First-principles data

HSE06, as a correction to r2SCAN+rVV10 gives the Zn2TeO5(100) surface (C2/c, monoclinic) a HSE06 ionization potential of 8.50 eV and an EA (HSE06) of 5.13 eV. r2SCAN predicts that α-lithium praseodymium tungstate has a crystallographic density D_x of 6.78 g cm⁻³ and an E_hull (compound itself excluded from the hull) of -10 meV/atom. r2SCAN predicts that the (100) surface of TlGa15Mo8O48 (Fmm2) has a surface energy σ of 2.5 J/m^2. r2SCAN+rVV10, without spin-orbit coupling, averaged at 300 K, over all directions gives copper aluminum telluride (CuAlTe2) (I-42d, tetragonal) a mean hole effective mass m_h* of 0.56 m0. HSE06 predicts that LuCuS2 (P3m1) has a total magnetic moment per atom of 0.0 Bohr magnetons per atom. PBEsol gives LiCr2B6 (P6/mmm, hexagonal) a crystallographic density D_x of 4.36 g cm⁻³, an E_hull (compound itself excluded from the hull) of 19 meV/atom and a DOS at E_F of 0.17 per eV per atom. a hydrogen-like model (on r2SCAN's band mass) gives Al on Si's site in BeCdSi2As4 (I-4) (remark: a hydrogen-like estimate) an acceptor transition level relative to the valence band maximum of 0.03 eV and a distance of the deepest charge transition level from the closer band edge of 0.03 eV. r2SCAN predicts that the Ca2Rh4PtB4(010) surface (Fmmm, orthorhombic) has a surface energy σ of 1.6 J/m^2. r2SCAN predicts that BaZnB2O5 (C2, monoclinic) has a total magnetic moment per atom of 0.0 Bohr magnetons per atom. r2SCAN gives the A15 trivanadium silicide(110) surface (Pm-3n, cubic) a surface energy σ of 2.6 J/m^2. HSE06 gives a neutral oxygen monovacancy in Ca2NdNbO6 (Pc, monoclinic) (under oxygen-rich conditions) a ΔE_f of 6.3 eV. r2SCAN gives Fe6Ga (C2/m, monoclinic) an average energy of a set of vacancies of 1.77 eV. r2SCAN gives wolframite-type indium vanadate (P2/c, monoclinic) an electron polaron level below the CBM of 0.50 eV, an electron self-trapping energy of 0.14 eV and a self-trapping energy of a metal- or metalloid-centered electron polaron of 0.14 eV. r2SCAN predicts that the MgAl2GeN4(110) surface (I-42m, tetragonal) has a surface energy σ of 2.2 J/m^2. r2SCAN+rVV10 predicts that the (010) surface of BaSrGdNbO6 (P21) has a surface energy σ of 1.3 J/m^2. r2SCAN+rVV10 gives CCPS (CuCrP2S6) (P2_1/c, monoclinic) (remark: the magnetic order is undecided) a total magnetic moment per atom of 0.0 Bohr magnetons per atom. r2SCAN+rVV10 gives NdCu4Ag (F-43m, cubic) a shear modulus G of 41 GPa and a Young modulus of 109 GPa. a search for hops corrected in HSE06 (with a learned potential, which alone relaxed some or all structures) gives MgNi2F6 (P-31m, trigonal) (ion: F, by: vacancy, directions: 3) (remark: here with no correction for the supercell's size) an activation energy for fluorine migration in all three dimensions by the vacancy mechanism, calculated with HSE06 of 1.102 eV. r2SCAN predicts that La7InNb24O72 (P1, triclinic) has a formation energy from the elements of -3.1 eV atom⁻¹. the study of doping limits (r2SCAN, against HSE06's band edges) gives SnB4O7 (Pmn21) a depth of the n-type pinning level below the bottom of the conduction band of 2.30 eV and a p-type Fermi-level pinning energy above the valence-band maximum of 0.71 eV. r2SCAN+rVV10 predicts that Gd2SnI2 (P-3m1) has a shear modulus G of 13 GPa and a Young modulus of 33 GPa. r2SCAN gives HoMgNi (Cmcm, orthorhombic) a shear modulus G of 30 GPa and a Young modulus of 78 GPa. a hybrid's calculation of manganese's light (HSE06 ΔSCF on r2SCAN+U's structure, scaled to measurement) gives calcium metaborate(I) an emission energy E_em of Mn²⁺ of 2.341 eV. the study of a defect (r2SCAN, against HSE06's band edges) predicts that a chromium substitutional on aluminum in Al4C2SeS (I-4, tetragonal) has a ΔE_f of the defect at midgap under optimal growth conditions for its formation of 1.37 eV. r2SCAN predicts that Ti8Ru7Al15 (Imm2, orthorhombic) (spin-paired calculation) has a crystallographic density D_x of 5.51 g cm⁻³, a cohesive energy E_c of 5.18 eV atom⁻¹ and a DOS at E_F of 0.579 per eV per atom. r2SCAN gives Ruddlesden-Popper SrLa2Al2O7 (I4/mmm, tetragonal) a shear modulus G of 97 GPa and a Young modulus of 247 GPa. In experiments on it, the shear modulus is 100 GPa. r2SCAN gives the (102) surface of PtBe8Ge7As16 (I-4) a surface energy σ of 1.0 J/m^2. r2SCAN predicts that FeCoSi2 (P2_1, monoclinic) has a crystallographic density D_x of 6.63 g cm⁻³, an E_hull (compound itself excluded from the hull) of -12 meV/atom, a cohesive energy E_c of 5.08 eV atom⁻¹ and a DOS at E_F of 0.14 per eV per atom. r2SCAN predicts that Ca4RhZr4Ge7O28 (P1, triclinic) has a crystallographic density D_x of 4.42 g cm⁻³, an E_hull (compound itself excluded from the hull) of 60 meV/atom and a cohesive energy E_c of 5.82 eV atom⁻¹. r2SCAN+rVV10 predicts that LaSn2 (Cmcm, orthorhombic) has a crystallographic density D_x of 7.02 g cm⁻³, an E_hull (compound itself excluded from the hull) of 35 meV/atom, a cohesive energy E_c of 4.45 eV atom⁻¹ and a DOS at E_F of 0.53 per eV per atom. r2SCAN predicts that Nb5GaSn2 (I4/mcm, tetragonal) has a crystallographic density D_x of 8.72 g cm⁻³, an E_hull (compound itself excluded from the hull) of -20 meV/atom, a cohesive energy E_c of 5.47 eV atom⁻¹ and a DOS at E_F of 0.56 per eV per atom. HSE06 gives CaMgZnN2 (P3m1, trigonal) a calculated minimum direct energy gap of 2.39 eV, a crystallographic density D_x of 4.15 g cm⁻³ and an E_hull (compound itself excluded from the hull) of -13 meV/atom. Measurements on CaMgZnN2 (alloy, P-3m1) find a band gap of 2.45 eV (300 K, band-to-band photoluminescence peak).